Computed values

1. TaVO5 (Pmc2_1): PBEsol (remark: doubtful: it relaxed to a cell whose proportions differ from the given one's by over 8%) direction-averaged hole mass mh (harmonic mean) 3.750 m0
2. Sn3C2Ge (I-4m2): PBEsol D(E) averaged from about 0.2 eV below to about 0.2 eV above EF 0.134 states/eV per atom
3. HfGeSi4P8 (I-4): MACE-MPA-0 (machine-learned potential) E_f -0.10 eV atom⁻¹
4. FeCoPdAu (Pmmm): PBEsol D(E) averaged from about 0.2 eV below to about 0.2 eV above EF 0.864 states/eV per atom, mean magnitude of the group velocity on the Fermi surface 3.143 10⁵ m/s, DOS spin polarization near EF -68.24 %, maximum local spin moment 3.010 μ_B
5. CoBiTe (P2/m), ε_[100] = -1.2%, uniaxial: PBE computed band gap Eg 0.00 eV
6. zinc-blende CdS (F-43m), ε_[001] = -3%, uniaxial: PBEsol (remark: without LO-TO splitting) maximum zone-center phonon frequency (no LO-TO splitting) 239 cm-1; vs lab value: CdS (F-43m): highest zone-centre phonon = 246 cm⁻¹ (film, 4.1 nm, 100 K, in situ resonant Raman)
7. InB5P6 (Amm2): GFN1-xTB (tight binding) frequency of the lowest Γ-point optical mode (negative values denote imaginary frequencies) -359.9 cm-1
8. ZrTi3Nb2N6 (P4/mmm), ε_[100] = +3%, uniaxial: LDA D(E) averaged from about 0.4 eV below to about 0.4 eV above EF 0.457 states/eV per atom
9. α-NaVO3, +2% (001) biaxial strain, out-of-plane dimension fixed: r2SCANh computed minimum direct energy gap 4.411 eV; vs lab value: unstrained NaVO3 (C2/c): band gap = 3.1 eV (powder, 295 K, diffuse reflectance)
10. layered perovskite Sr2TiO4: PBE average volume per atom 14.0 A^3/atom; vs lab value: volume = 13.58 Å³/atom (diffraction)
11. Mo2SbS2 (P2_1/m): r2SCAN D(E) averaged from about 0.2 eV below to about 0.2 eV above EF 0.301 states/eV per atom
12. Li6NBr3 (I4/m), ε_[100] = -1.5%, uniaxial: PBE average volume per atom 17.8 A^3/atom; vs lab value: unstrained Li6NBr3 (Fm-3m): volume = 17.59 Å³/atom (diffraction)
13. Ge2Si (I4/mmm): PET-OMAD-S (machine-learned potential) relative energy E_rel (reference: Imm2 structure) 327.2 meV per atom
14. Bi2CoFeO6 (R3): vdW-DF-cx maximum local spin moment 3.665 μ_B
15. Hg3SeTe2 (P3m1), ε_[0001] = -2.4%, uniaxial: PBEsol E_strained − E_unstrained 3.369 meV per atom, uniaxial stress σ (positive in tension) -1.301 GPa
16. Nb2WCN2 (Cm): PBE D(E) averaged from about 0.4 eV below to about 0.4 eV above EF 0.133 states/eV per atom, energy difference ΔE with respect to the Amm2 ordered configuration 6.224 meV per atom
17. Ti2Ta2NbCo5 (P4/mmm), ε_biax = -1.5% in the (110) plane: PBE D(E) averaged from about 0.2 eV below to about 0.2 eV above EF 1.236 states/eV per atom, mean in-plane normal stress in the tension-positive convention -2.963 GPa
18. Fe4Co (R-3m), -3.6% (0001) biaxial strain, out-of-plane dimension fixed: rSCAN (remark: doubtful) D(E) averaged from about 0.2 eV below to about 0.2 eV above EF 1.427 states/eV per atom
19. PbSi2CGe2 (P3m1), ε_biax = +1.6% in the (0001) plane: rVV10 cell parameter a 3.329 angstrom, lattice parameter c 12.64 angstrom, ρ_calc 5.759 g/cm3, average nearest-neighbor distance ⟨dNN⟩ 2.297 angstrom, d_min(Ge–first shell) 2.403 angstrom, distance from germanium to the furthest atom in its first coordination sphere 2.514 angstrom
20. Pb2In (I4/mmm): PBE+D3(BJ) elastic stiffness coefficient c44 9.53 GPa
21. LiInPI (R3m): PBEsol average volume per atom 24.4 A^3/atom
22. WMoS4, two-dimensional (2D) nanosheet, biaxial in-plane strain ε = +0.75%: HSEsol ionisation energy 6.32 eV
23. SnGeS2 (R-3m): MACE-MPA-0 (machine-learned potential) (remark: without LO-TO splitting) maximum zone-center phonon frequency (no LO-TO splitting) 235 cm-1
24. hexagonal diamond Sn (P63/mmc), -3% biaxial strain in the (11-20) plane: PBEsol D(E) averaged from about 0.2 eV below to about 0.2 eV above EF 0.078 states/eV per atom, E_strained − E_unstrained 16.89 meV per atom, mean in-plane normal stress in the tension-positive convention -2.587 GPa
25. CdZnHf2O6 (R3): PBEsol frequency of the lowest Γ-point optical mode (negative values denote imaginary frequencies) 106.0 cm-1, relative permittivity εr (electronic contribution, averaged over directions) 4.697, mean long-wavelength refractive index 2.167, birefringence Δn (ne − no) -0.111
26. SrFe2PbO6 (P4/mmm), at p = 8 GPa: r2SCAN D(E) averaged from about 0.2 eV below to about 0.2 eV above EF 0.173 states/eV per atom, DOS spin polarization near EF -16.59 %, maximum local spin moment 3.080 μ_B
27. V2Te3 (R-3), ε_biax = +1% in the (0001) plane: PBE relative change in the (0001) interplanar spacing -0.995 %
28. Mg2CdZn3O6 (P3m1), +1% biaxial strain in the (11-20) plane: PBE average electron effective mass 0.21 m0
29. Na3LiS4 (P-3m1): SevenNet-l3i5+D3(BJ) (machine-learned potential) (remark: without LO-TO splitting) maximum zone-center phonon frequency (no LO-TO splitting) 407 cm-1
30. CdSnSi2O7 (C2), ε_biax = -0.75% in the (001) plane: PBE distance from tin to the furthest atom in its first coordination sphere 2.103 angstrom, relative change in the (001) interplanar spacing 0.786 %
31. Mg2InGa3O8 (R-3m), ε_biax = +0.8% in the (0001) plane: PBEsol cell parameter a 6.024 angstrom, lattice parameter c 14.92 angstrom, ρ_calc 5.319 g/cm3, average nearest-neighbor distance ⟨dNN⟩ 2.013 angstrom, d_min(Ga–first shell) 2.009 angstrom, distance from gallium to the furthest atom in its first coordination sphere 2.058 angstrom
32. SnGe9 (Imm2): GFN1-xTB (tight binding) average volume per atom 25.0 A^3/atom